HISS predicts that BiGaO3 (Cm, No. 8) (at 9 gigapascals) has a calculated band gap of 3.6 eV. HISS+SOC predicts that InAl3SbAs3 (P3m1) has a calculated band gap of 1.2 eV. DFT-HSE06 predicts that BeZn5S6 (P3m1, No. 156) has a calculated band gap of 3.6 eV. HISS predicts that rock salt CdO ((001)-plane biaxial strain: -1.2%) has a calculated band gap of 1.8 eV. As measured, unstrained CdO (Fm-3m) has a band gap of 0.8 eV. HSE12s gives Ga5In2As4Sb3 (R3m) a calculated band gap of 0.0 eV. DD-RSH-CAM gives ZnP2 (Pna2_1, No. 33) a calculated band gap of 2.2 eV. Measurements on ZnP2 (P41212) find a band gap of 2.21 eV (optical spectra). DFT-HSE06 gives ScVO4 (Cmcm, No. 63) (with the lattice vectors of AlVO4) a calculated band gap of 4.3 eV. In the lab, unstrained ScVO4 (I41/amd) shows an optical gap of 3.49 eV (77 K, lowest band of the luminescence excitation spectrum). DFT-HSE06 gives SrCu2O2 (I4_1/amd, No. 141) a calculated band gap of 3.2 eV. When SrCu2O2 (I41/amd) is measured, the band gap is 3.3 eV (298 K). DFT-HSE06 predicts that Al7P4Sb3 (R3m, No. 160) (with the lattice vectors of Ga7P4Sb3) has a calculated band gap of 0.8 eV. RS-DDH+SOC gives BiInSb2S6 (Cm) (at 2 GPa) a calculated band gap of 0.9 eV. HISS gives Sc4Se3STe2 (C2, No. 5) (with the lattice vectors of Y4Se3STe2) a calculated band gap of 2.6 eV. CAM-B3LYP gives β-GaSe (ε_[1-100] = +0.75%, uniaxial) a calculated band gap of 4.3 eV. In experiments on unstrained GaSe (P63/mmc), the band gap is 2.01 eV (295 K, photoluminescence peak). HSEsol predicts that CoSn-type NiIn has a calculated band gap of 0.0 eV. HSE06+D3 predicts that In2Br5Cl (P1, No. 1) has a calculated band gap of 4.0 eV. DD-r2SCANH predicts that BeZn4Se2Te3 (Cm) (at 3 GPa) has a calculated band gap of 2.7 eV. HSE12 predicts that PtSe2 (Fd-3m) (on the lattice of PtS2) has a calculated band gap of 0.9 eV. Experiment gives PtSe2 (1T, P-3m1) a band gap of 0.62 eV (film, bilayer, scanning tunneling spectroscopy).